Computed values

Task: estimate the DFT-PBEsol result for AgAuInSn in P3m1, no. 156.
Answer: lowest zone-center optical phonon frequency (negative if imaginary) 76.40 cm^-1, 300 K lattice-scattering resistivity in the basal plane 9.473 micro-ohm cm, ρ$_{c}$ (phonon-limited, 300 K) 15.54 micro-ohm cm, electron-phonon mass enhancement parameter λ 0.452 and mean free path l$_{e}$ of conduction electrons at room temperature 10.96 nm

Q: What does GW (G₀W₀@PBE) give for B1 BrLi (under 5 GPa)?
A: The calculated VBM–CBM gap is 7.71 eV.
In the lab, BrLi (Fm-3m) at ambient pressure shows a band gap of 7.9 eV.

Task: estimate the DFT (LDA) result for Hf in Fm$\bar{3}$m, no. 225.
Answer: average DOS within approximately ±0.2 eV of the Fermi level 1.440 states/eV per atom, mean Fermi velocity ⟨v$_{F}$⟩ 4.828 10⁵ m/s, free-carrier plasma energy averaged over all directions 6.709 eV and ρ$_{0λ}$ averaged over transport directions 5.760 10⁻¹⁶ Ω m²

Task: estimate the DFT-PBEsol result for CuTaW$_{2}$ in P4mm, no. 99.
Answer: C13 189.5 GPa, C33 359.4 GPa, C44 112.8 GPa, free-carrier plasma energy averaged over all directions 3.878 eV, ħω_p,ab 3.868 eV and intraband plasma energy for polarisation parallel to the c axis 3.899 eV

Task: estimate the PET-OMat-S (machine-learned potential) result for YTiGa in P4/nmm.
Answer: formation enthalpy -0.43 eV/atom

Task: estimate the DFT-PBEsol result for pyrite-type Bi$_{2}$Pt in Pa$\bar{3}$, no. 205 (remark: doubtful).
Answer: average DOS within approximately ±0.4 eV of the Fermi level 0.365 states/eV per atom

Task: estimate the PET-OMAD-S (machine-learned potential) result for Ga$_{3}$NP$_{2}$ in P3m1, no. 156.
Answer: bulk elastic modulus 96 GPa

Task: estimate the DFT-PBEsol result for breithauptite (NiSb) (under 15 GPa) (remark: doubtful).
Answer: mean Fermi velocity ⟨v$_{F}$⟩ 6.966 10⁵ m/s

Task: estimate the rSCAN result for TeZn ((110) plane strained biaxially by -0.5%).
Answer: electron band mass 0.11 m0
Measurements on unstrained TeZn (F-43m) find an electron mass of 0.13 m_e.

Q: What does DFT-PBEsol give for AlAsBN in R3m, no. 160?
A: The C33 is 348.5 GPa, the C44 is 70.40 GPa, the Voigt-Reuss-Hill Poisson ratio ν$_{VRH}$ is 0.226, the polycrystalline P-wave velocity is 8.253 km/s, the transverse acoustic velocity v$_{T}$ in polycrystalline form is 4.910 km/s and the θ$_{D}$ from elastic constants is 699.3 K.

Q: What does DFT-PBEsol give for AsNaZn in P4/nmm, no. 129?
A: The Voigt–Reuss–Hill shear modulus is 23.19 GPa, the Young's modulus E in the Hill approximation is 58.89 GPa, the C11 is 101.5 GPa, the C12 is 15.23 GPa, the C13 is 21.36 GPa and the C33 is 69.03 GPa.

Task: estimate the DFT-PBEsol result for hexagonal Ag$_{2}$O.
Answer: ab-plane ρ × λ 10.19 10⁻¹⁶ Ω m² and out-of-plane (c-axis) ρλ product 9.978 10⁻¹⁶ Ω m²

Task: estimate the PET-OMAD-S (machine-learned potential) result for AlB2-type B$_{2}$Y.
Answer: Voigt–Reuss–Hill shear modulus 139.6 GPa, Young's modulus E in the Hill approximation 321.5 GPa, C11 329.1 GPa, C12 50.51 GPa, C13 78.30 GPa and C33 312.6 GPa

Task: estimate the PET-OMAD-S (machine-learned potential) result for As$_{2}$In$_{3}$N in I$\bar{4}$m2, no. 119 (remark: without LO-TO splitting).
Answer: highest-frequency Γ mode without LO–TO splitting 383 cm^-1

Task: estimate the DFT-PBEsol result for half-Heusler TiNiGe in F-43m.
Answer: hole effective mass (harmonic mean over directions) 0.878 m0, Voigt–Reuss–Hill shear modulus 90.43 GPa, Young's modulus E in the Hill approximation 228.3 GPa, C11 263.9 GPa and C12 108.3 GPa

Q: What does GW (G₀W₀@PBE) give for CaO (-0.8% [111] uniaxial strain)?
A: The calculated VBM–CBM gap is 5.91 eV.
Experimentally, unstrained CaO (Fm-3m) has a band gap of 6.9 eV (direct, optical).